{"compound": "CrAs3O6", "space_group": "Ima2", "method": "r2SCAN+U", "net spin moment [Bohr magnetons per atom]": 0.00}
{"compound": "Ca3Br2F4", "space_group": "I4/mmm", "method": "HSE06 hybrid DFT", "calculated VBM–CBM gap [eV]": 6.31}
{"compound": "Li5C3S2", "space_group": "P-3m1", "method": "DFT (PBE)", "net spin moment [Bohr magnetons per atom]": 0.00}
{"compound": "half-Heusler LiMgBi", "experiment": "band gap 0.4 eV (antifluorite type)", "method": "r2SCAN meta-GGA", "calculated minimum direct band gap [eV]": 1.07}
{"compound": "K₂S₂", "space_group": "P-62m", "method": "r2SCAN+rVV10", "energy released on O₂ uptake [eV per molecule]": 5.30, "relative mass taken up as O₂ in the first step [%]": 22.5}
{"compound": "CaTi₂O₄", "space_group": "Cmcm", "method": "r2SCAN meta-GGA", "bulk modulus [GPa]": 195}
{"compound": "KSi2As2", "space_group": "C2/m", "method": "r2SCAN meta-GGA", "calculated VBM–CBM gap [eV]": 0.96}
{"compound": "LiMgAlF6", "space_group": "P312", "method": "r2SCANh", "ΔEf [eV/atom]": -3.76}
{"compound": "LuIrSe₃", "space_group": "Pnma", "method": "r2SCAN meta-GGA", "rigidity modulus [GPa]": 52, "elastic modulus [GPa]": 133}
{"compound": "Cs₂Co₂O₅", "space_group": "Cmce", "method": "r2SCAN+rVV10", "net spin moment [Bohr magnetons per atom]": 0.00}
{"compound": "AgBiS2", "space_group": "R-3m", "experiment": "AgBiS2 (P-3m1): volume 22.79 Å³/atom (diffraction)", "method": "r2SCAN+D4", "average volume per atom [Å^3/atom]": 21.9}
{"compound": "Tl₂Ag₃InTe₄", "space_group": "P-3m1", "method": "r2SCAN+rVV10", "net spin moment [Bohr magnetons per atom]": 0.00}